Measurements on Sr2SiO4 (Pnma) find a density of 4.506 g/cm³ (orthorhombic). r2SCAN gives orthorhombic strontium orthosilicate (No. 62) a ρ of 3.96 g/cm3, a decomposition energy ΔE_d (compound minus competing phases) of 53 meV per atom and a cohesive energy of the solid of 6.05 eV/atom.
When NaNbO3 (Pbcm) is measured, the volume is 11.89 Å³/atom (diffraction). r2SCANh gives rhombohedral sodium niobate (No. 148) a volume of 12.9 Å³/atom.